First-principles data

Formula  Symmetry  Case  Theory  Remark  Result  experiment
InTi3N2  P6_3/mmc, no. 194  -  isotropic Eliashberg theory in PBEsol  -  superconducting Tc within the isotropic approximation to Eliashberg theory 3.3 K  -
Bi2Sb2S3  R-3m  -  optB86b-vdW  -  density 6.56 g/cm3; decomposition energy ΔEd (compound minus competing phases) 24 meV/atom; density of states at the Fermi energy 0.03 per eV per atom  -
Ti2Ge  P6_3/mmc, no. 194  -  rev-vdW-DF2  -  V/N 15.5 Å³ per atom  -
C49-TiSi2  -  (130) surface  r2SCAN  -  work function Φ 4.35 eV  TiSi2 (Fddd): work function = 4 eV (approximate mid-value of reported values)
phoenicochroite (Pb2CrO5)  -  -  r2SCAN0  -  calculated bandgap 3.78 eV  Pb2CrO5 (C2/m): band gap = 2.4 eV (film, spectral photoconductivity)
HfO2  Pbcn, no. 60  -  r2SCAN  -  heat of formation -3.77 eV per atom  HfO2 (phase not stated): formation enthalpy = -1113 kJ/mol, or -3.845 eV/atom (298 K)
PtIn6Ge2O9  Fm-3m, no. 225  -  HSE06  -  calculated bandgap 2.62 eV  -
Ba2LaBiO6  C2/m  -  r2SCAN  -  shear modulus 43 GPa; Young's modulus of elasticity 115 GPa  -
LiCaPd  Pnma, no. 62  -  r2SCAN  -  ⟨ε2^inter⟩ (λ = 800–2500 nm) 28.7; mean absorption cross section per unit volume of a small sphere in water at wavelengths from 700 to 1350 nm 7.8 μm² per μm³; mean absorption cross section per unit volume of a small sphere in water at wavelengths from 400 to 700 nm 31.4 μm² per μm³  -
defect chalcopyrite ZnAl2Se4  -  -  r2SCAN+rVV10  -  density 4.35 g/cm3; decomposition energy ΔEd (compound minus competing phases) -29 meV/atom; E_coh 3.83 eV per atom  density = 4.37 g/cm³ (direct experimental density, not x-ray)
BaSn2S3  P2_1/m, no. 11  -  r2SCAN+rVV10  -  heat of formation -1.20 eV per atom  -
Dy(OH)2Br  P2_1/m, no. 11  -  r2SCANh  without LO-TO splitting  ω_max(Γ) 3751 cm^-1  -
monazite-type CaSeO4  P2_1/c, no. 14  temperature: 300, mass of: Ca, mass: 138.9  Boltzmann equation in r2SCAN, with Ca's mass set to 138.9  -  κl,avg (300 K, BTE, r2SCAN, mass of one element modified) 1.33 W m-1 K-1; maximum directional κL at room temperature from the r2SCAN phonon Boltzmann transport equation with one element's mass modified 1.41 W m-1 K-1; r2SCAN BTE phonon thermal conductivity κph in the direction of poorest heat conduction at room temperature, with one element assigned a different mass 1.27 W m-1 K-1; κL,max/κL,min at room temperature (r²SCAN, BTE, mass of one element modified) 1.11; r2SCAN BTE isotope-pure κph at room temperature, averaged over directions, with one element assigned a different mass 1.34 W m-1 K-1; average frequency-normalised phonon broadening at room temperature from Boltzmann transport in r2SCAN with a modified mass for one element 3.68 %  -
B2 FeRh  -  (210) surface  r2SCAN  -  surface formation energy 2.37 J/m^2  -
La3BiO7  Cmcm  (001) surface  r2SCAN  -  surface formation energy 1.04 J/m^2  -
ZnBe2S3  Fdd2, no. 43  -  Boltzmann equation in r2SCAN  -  off-diagonal fraction κOD/κL at room temperature (BTE, r2SCAN) 1.51 %; mean phonon Γ/ω at room temperature (r2SCAN BTE) 0.58 %; average κL at room temperature (BTE, r2SCAN) 19.76 W m-1 K-1; r²SCAN κl,avg at room temperature and grain size d = 20 nm 2.8 W m-1 K-1  -